Q: What does DFT-r2SCAN give for the Sc<sub>4</sub>SiTe<sub>3</sub> (010) surface (P2/c, No. 13)?
A: The WF is 3.49 eV.

Q: What does DFT-r2SCAN give for the Co<sub>2</sub>AlSi<sub>2</sub> (11-20) surface (P3m1, No. 156) (spin polarization neglected)?
A: The WF is 4.96 eV.

Experiment gives NbO2 (I41/a) a volume of 11.71 Å³/atom (diffraction).
Task: estimate the DFT-r2SCAN result for NbO<sub>2</sub> (Pnma, No. 62).
Answer: average volume per atom 12.7 Å3/atom

Q: What does r2SCAN+rVV10 give for Tl<sub>2</sub>HgSe<sub>2</sub> (Cmc2<sub>1</sub>, No. 36)?
A: The average volume per atom is 30.5 Å3/atom.

Task: estimate the r2SCAN+U result for CuBe<sub>2</sub>O<sub>3</sub> (P4<sub>2</sub>/mmc, No. 131).
Answer: average volume per atom 8.1 Å3/atom

Q: What does r2SCAN, for one domain at 0 K give for ScAl6N7 (P63)?
A: The absolute value of the piezoelectric charge constant d<sub>33</sub> along the c axis is 8.3 pC/N.

Task: estimate the Boltzmann equation in r2SCAN+U, with In's mass set to 45 result for MnInAsO<sub>6</sub> (P312, No. 149) (temperature: 300, mass of: In, mass: 45.0).
Answer: mean relative phonon linewidth at 300 K (BTE, r2SCAN+U, one element's mass changed) 0.78 %, coherence fraction κ<sub>C</sub>/κ<sub>L</sub> at 300 K (r2SCAN+U, BTE, one element's mass changed) 1.10 %, τ<sub>4ph</sub>⁻¹/τ<sub>tot</sub>⁻¹ of heat-carrying modes (300 K, BTE, r²SCAN+U, modified mass for one element) 2.8 % and phonon mean free path at 50% cumulative lattice thermal conductivity at 300 K (BTE, r2SCAN+U, one element's mass changed) 67.6 nm

Q: What does DFT-r2SCAN give for In6Ga (Pbcm)?
A: The photon-energy span of the hyperbolic band is 0.00 eV, the chroma C* is 0.0, the L* is 95, the redness (a*) is 0.00, the CIELAB b* is 0.0 and the lowest of the three principal plasma energies is 5.03 eV.

Task: estimate the DFT-PBEsol result for FeRu<sub>5</sub>B<sub>12</sub> (P-62m, No. 189) (remark: the magnetic order is undecided).
Answer: magnetization M 0.01 Bohr magnetons per atom

Q: What does r2SCAN, from the Fermi surface give for Ag<sub>3</sub>Cd<sub>2</sub>In (P-3m1, No. 164)?
A: The mean plasma energy ħω_p is 7.95 eV.

Task: estimate the HSEsol result for CuSi<sub>2</sub>P<sub>3</sub> (Cmc2<sub>1</sub>, No. 36).
Answer: theoretical smallest direct gap 1.63 eV, ρ<sub>calc</sub> 3.34 g/cm3 and decomposition energy (negative if stable) 8 meV per atom

Task: estimate the DFT-r2SCAN result for the Ti<sub>5</sub>GeN<sub>4</sub> (10-16) surface (P6<sub>3</sub>/mmc, No. 194).
Answer: E<sub>surf</sub> 1.98 J m⁻²

Task: estimate the r2SCAN+rVV10 result for Ba<sub>5</sub>Pd<sub>4</sub>Cu<sub>4</sub> (Immm, No. 71).
Answer: E<sub>f</sub> -0.31 eV per atom

Task: estimate the DFT-HSE06 result for Ca<sub>2</sub>HgAsP (Cmc2<sub>1</sub>, No. 36).
Answer: theoretical band gap E<sub>g</sub> 1.03 eV

Task: estimate the DFT-r2SCAN result for Ag2InGaTe2Se2 (P1).
Answer: phononic thermal conductivity κ<sub>ph</sub> parallel to the crystallographic a axis at 300 K from the BTE at the r2SCAN level 0.97 W/m-K, lattice thermal conductivity along the b axis at 300 K (BTE, r2SCAN) 1.01 W/m-K, c-axis phonon thermal conductivity κ<sub>ph</sub> at T = 300 K (Boltzmann transport equation, r²SCAN meta-GGA) 1.00 W/m-K, thermal-conductivity-weighted median phonon mean free path at 300 K from r2SCAN BTE calculations 52.0 nm, Tr(κ<sub>L</sub>)/3 of the isotopically pure material at 300 K (BTE, r2SCAN functional) 1.01 W/m-K and four-phonon contribution to the total scattering rate of heat-carrying phonons at 300 K (BTE, r2SCAN) 24.5 %

Task: estimate the DFT-r2SCAN result for Co<sub>4</sub>Mn<sub>19</sub>S<sub>14</sub> (P-4m2, No. 115).
Answer: ρ<sub>calc</sub> 4.10 g/cm3, decomposition energy (negative if stable) 68 meV per atom, cohesive energy E<sub>c</sub> 4.12 eV per atom and Fermi-level density of states 0.03 per eV per atom